CuMgP (P-62m, No. 189) by DFT-PBEsol (remark: without LO-TO splitting) -> ω_max(Γ) 332 cm^-1
CoLa2NiO6 (R-3, No. 148), under +3.6% shear between [11-20] and [1-100] by DFT (r2SCAN) (remark: without LO-TO splitting) -> ω_max(Γ) 589 cm^-1
Se4Tl2Zn (I-4, No. 82) by DFT-PBEsol (remark: without LO-TO splitting) -> ω_max(Γ) 212 cm^-1
Cu2V3 (I4/mmm, No. 139), at a pressure of 9 GPa by DFT-PBEsol (remark: without LO-TO splitting) -> ω_max(Γ) 338 cm^-1
BaCaMgTe3 (Cmcm, No. 63) by DFT-PBEsol (remark: without LO-TO splitting) -> ω_max(Γ) 276 cm^-1
moganite (SiO2) (C2/c), +1% biaxial strain in the (010) plane by DFT (r2SCAN) (remark: without LO-TO splitting) -> ω_max(Γ) 1203 cm^-1 [measured: unstrained SiO2 (rutile (stishovite), P42/mnm): highest zone-centre phonon 967 cm⁻¹ (Raman scattering)]
F6GaInMn (P312, No. 149) by DFT-PBEsol (remark: without LO-TO splitting) -> ω_max(Γ) 485 cm^-1
GeNbTi (I4/mmm, No. 139), in the unit cell of TiVGe by PET-OMat-S (machine-learned potential) (remark: without LO-TO splitting) -> ω_max(Γ) 373 cm^-1
B19 PtV by hybrid DFT (HSE06) (remark: without LO-TO splitting) -> ω_max(Γ) 253 cm^-1
CuFrNaPo2 (I-4m2, No. 119) by DFT-PBEsol (remark: without LO-TO splitting) -> ω_max(Γ) 220 cm^-1
CaO4W (P2/c, No. 13) by DFT (r2SCAN) (remark: without LO-TO splitting) -> ω_max(Γ) 907 cm^-1 [measured: CaO4W (I41/a): highest zone-centre phonon 911 cm⁻¹ (room-temperature Raman scattering)]
infinite-layer CaCuO2 by hybrid DFT (HSE06) (remark: without LO-TO splitting) -> ω_max(Γ) 596 cm^-1 [measured: CaCuO2 (infinite-layer, P4/mmm): highest zone-centre phonon 573 cm⁻¹ (film, 300 K, infrared reflectivity)]
Cu3Ge2Ni4 (P-3m1, No. 164) by MACE-MPA-0 (machine-learned potential) (remark: without LO-TO splitting) -> ω_max(Γ) 225 cm^-1
V3ZnCu (I4mm) by PET-OMat-S (machine-learned potential) (remark: without LO-TO splitting) -> ω_max(Γ) 299 cm^-1
CsF6Tc (Fm-3m, No. 225) by DFT-PBEsol (remark: without LO-TO splitting) -> ω_max(Γ) 656 cm^-1
InAl3NSb3 (R3m) by hybrid DFT (HSE06) (remark: without LO-TO splitting) -> ω_max(Γ) 531 cm^-1
BrF2Rb (P6_3/mmc, No. 194), under +2.25% shear between [0001] and [1-100] by DFT (r2SCAN) (remark: without LO-TO splitting) -> ω_max(Γ) 503 cm^-1
ClPo (C2/m, No. 12), (001)-plane biaxial strain: +1.5% by r2SCAN+D3(BJ) (remark: without LO-TO splitting) -> ω_max(Γ) 252 cm^-1
AsCd2I (I-42d, No. 122) by DFT-PBEsol (remark: without LO-TO splitting) -> ω_max(Γ) 245 cm^-1
CdMgP4Si2 (I-4, No. 82), (001)-plane biaxial strain: +2.4% by HISS (remark: without LO-TO splitting) -> ω_max(Γ) 504 cm^-1
PbCd3Se3Te (Pmm2) by DFT-PBEsol (remark: without LO-TO splitting) -> ω_max(Γ) 178 cm^-1
Cu2NiSc3 (Cmmm, No. 65), (001)-plane biaxial strain: -1.5% by PET-OMat-S (machine-learned potential) (remark: without LO-TO splitting) -> ω_max(Γ) 236 cm^-1
NbS (P-6m2, No. 187), (10-10)-plane biaxial strain: -2% by SevenNet-0 (machine-learned potential) (remark: without LO-TO splitting) -> ω_max(Γ) 292 cm^-1
CaCdOSe (P6_3mc, No. 186) by DFT-PBEsol (remark: without LO-TO splitting) -> ω_max(Γ) 526 cm^-1